crystal; space group; case; method; remark; maximum zone-center phonon frequency (no LO-TO splitting) [cm-1]; measured
Ba2Tl2O5; Ima2, orthorhombic; (001) biaxial strain, ε∥ = +2.4%, ε⊥ = 0; r²SCAN; without LO-TO splitting; 534; -
AlN; F-43m; -; LDA; without LO-TO splitting; 664; AlN (F-43m): highest zone-centre phonon 646 cm⁻¹ (film, infrared spectroscopic ellipsometry)
HfZrZn2; P4/mmm, tetragonal; -; PBEsol; without LO-TO splitting; 190; -
NaSc2BiO6; R3; at 16 GPa; optPBE-vdW; without LO-TO splitting; 699; -
PtNi4; I4/m; -4.5% uniaxial strain along [110], other dimensions held; PBEsol; without LO-TO splitting; 308; -
LaCuAl2Ga; I4mm, tetragonal; -; LDA; without LO-TO splitting; 303; -
Bi2O2Se; I4/mmm, tetragonal; at a pressure of 5 GPa; r²SCAN; without LO-TO splitting; 461; -
Ag2GaBSSe3; P1; +2% biaxial strain in the (001) plane; r²SCAN; without LO-TO splitting; 593; -